According to rev-vdW-DF2+U+SOC, tetragonal Pu2SOBr2 [#115] has a net spin moment of 1.5 μB per atom.

According to MACE-MPA-0 (machine-learned potential), tetragonal Ga2Sc3Lu2N7 [#107] has an atomic volume of 12 Å^3/atom.

At the EAM (force field) level, rhombohedral AuNi2Fe [#166] shows a lowest optical-branch frequency at the BZ center (negative for an imaginary mode) of 55.70 cm⁻¹.

At the rigid-ion Morse (force field) level, tetragonal SnAl2SrO6 [#123] (remark: without LO-TO splitting) shows a highest optical phonon frequency at Γ of 849 cm⁻¹.

At the DD-PBE0 level, triclinic Si2H7N3O2 [#2] shows a computed E_gap of 6.7 eV.

At the HSE06 level, orthorhombic FeLaSi2 [#63] shows a computed E_gap of 0.0 eV.

At the GGA-PBEsol level, orthorhombic Ru2La2MgLiSi4 [#21] shows a heat of formation of -0.6 eV per atom.

According to M11-L, tetragonal TaHfGe [#129] (at 2.5 GPa) has an average DOS within approximately ±0.2 eV of the Fermi level of 0.351 states/eV per atom.

At the rVV10 level, MgCo4Zn3 [P4/mmm] shows an average DOS within approximately ±0.2 eV of the Fermi level of 1.403 states/eV per atom, an electron spin polarization in an energy window around EF of -77.50 % and a largest local spin magnetic moment μ_spin of 1.280 Bohr magnetons.

At the GGA-PBEsol level, tetragonal Ru2Co3 [#123] (remark: without LO-TO splitting) shows a highest optical phonon frequency at Γ of 265 cm⁻¹.

At the r²SCAN level, tetragonal Pt9Cr2Ti [#123] shows a transverse sound velocity vt of the polycrystalline aggregate of 2.396 km s⁻¹ and a θD^el of 324.5 K.

According to PET-OMAD-S (machine-learned potential), KLiMoO4 [I-4] has an elastic constant C11 of 33.13 GPa, an elastic constant C12 of 24.24 GPa, an elastic constant C13 of 23.78 GPa, an elastic constant C33 of 27.99 GPa and an elastic constant C44 of -0.49 GPa.

According to HSE06, trigonal Bi6SeTe8 [#156] has a computed smallest direct gap of 0.736 eV.

At the r²SCAN level, Ge2Sn2Se3Te [P4mm] shows a conduction-band effective mass of 0.24 m₀.

At the GGA-PBEsol level, wurtz-stannite CdCu2SiS4 (+0.75% biaxial strain in the (010) plane) shows a strain energy of 0.830 meV/atom and an average in-plane normal stress (+ tensile, − compressive) of 1.041 GPa.

According to OFR2, monoclinic NbCrN2 [#8] has an average DOS within approximately ±0.4 eV of the Fermi level of 0.189 states/eV per atom and a largest local spin magnetic moment μ_spin of 2.436 Bohr magnetons.

According to AK13, CrGaB2O6 [R-3] (+2.25% uniaxial strain along [0001], other dimensions held) (remark: doubtful) has a conduction-band effective mass of 4.41 m₀.

According to PBEsol+DMFT, orthorhombic Mo2Zr2CN3 [#44] (+1% uniaxial strain along [010], other dimensions held) has a largest long-lived d-shell local moment in the paramagnetic state of 0.198 Bohr magnetons, a max. instantaneous d moment of 1.721 Bohr magnetons and a mass enhancement m*/m of 1.174.

At the HSE06 level, tetragonal PbAu4 [#87] (remark: doubtful: it relaxed to a cell whose proportions differ from the given one's by over 8%) shows an atomic volume of 20 Å^3/atom.

At the r2SCAN+rVV10 level, tetragonal NbSiSe [#129] shows a heat of formation of -0.8 eV per atom.

At the r²SCAN level, LiLuCl4 [I41/a] (-1.2% biaxial strain in the (100) plane) shows a unit-cell edge length c of 12.79 angstrom, a density of 4.177 g/cm^3, a mean nearest-neighbor separation of 2.409 angstrom, a shortest center-to-vertex distance in the Li coordination polyhedron of 2.352 angstrom, a distance from lithium to the furthest atom in its first coordination sphere of 2.362 angstrom and an ε⊥ (normal to the (100) plane) of 1.310 %.

At the PET-OMAD-S (machine-learned potential) level, tetragonal ZnLiNaTe2 [#119] shows a heat of formation of -0.7 eV per atom.

According to MACE-MPA-0 (machine-learned potential), LiSnNO [Pmmn] has a bulk elastic modulus of 110 GPa.

At the r²SCAN level, trigonal Co7Ir5 [#156] (remark: not the ground state) shows an average DOS within approximately ±0.4 eV of the Fermi level of 0.827 states/eV per atom, an electron spin polarization in an energy window around EF of -30.10 % and a largest local spin magnetic moment μ_spin of 2.136 Bohr magnetons.

At the r2SCAN-L level, trigonal ZrHfSi2C4 [#156] shows a harmonic mean of the directional hole effective masses of 2.167 m₀ and a median optical transition energy E_med of 3.659 eV.

At the M06-SX level, trigonal Mg3Cd3SSe5 [#156] shows a computed E_gap of 2.3 eV.

According to r²SCAN, beta-TiAl2O5 [#63] (+2% uniaxial strain along [001]) has an a-axis lattice constant of 3.566 angstrom, a b of 9.336 angstrom, a unit-cell edge length c of 9.858 angstrom, a density of 3.680 g/cm^3, a mean nearest-neighbor separation of 1.847 angstrom and a shortest center-to-vertex distance in the O coordination polyhedron of 1.827 angstrom. In experiments on TiAl2O5 (orthorhombic pseudobrookite type, Cmcm), a = 3.593, b = 9.431, c = 9.637 Å (powder, 300 K, Cmcm setting, time-of-flight neutron diffraction, on the paper's own axes). In experiments on unstrained TiAl2O5 (orthorhombic, Cmcm), the density is 3.67 g/cm³ (298 K).

At the CHGNet 0.3.0 (machine-learned potential) level, tetragonal In2Cu2Rh4BC [#139] (+2.25% shear strain between [110] and [001]) shows a strain energy of 0.220 meV/atom and a σ_shear of 0.350 GPa.

At the r2SCAN+rVV10 level, monoclinic CoI3 [#12] (-1.6% uniaxial strain along [010]) shows a strain energy of 1.682 meV/atom and a uniaxial stress σ (positive in tension) of -1.039 GPa.

According to SevenNet-l3i5 (machine-learned potential), T′-CuLa2O4 [#139] has an atomic volume of 15 Å^3/atom. In the lab, CuLa2O4 (Cmce) shows a volume of 13.58 Å³/atom (diffraction).

According to GGA-PBEsol, orthorhombic Li2RbBrCl2 [#71] (remark: doubtful: two programs disagree under PBEsol) has a static relative permittivity of 32.

According to MACE-MPA-0 (machine-learned potential), tetragonal SnErO [#129] has an atomic volume of 20 Å^3/atom.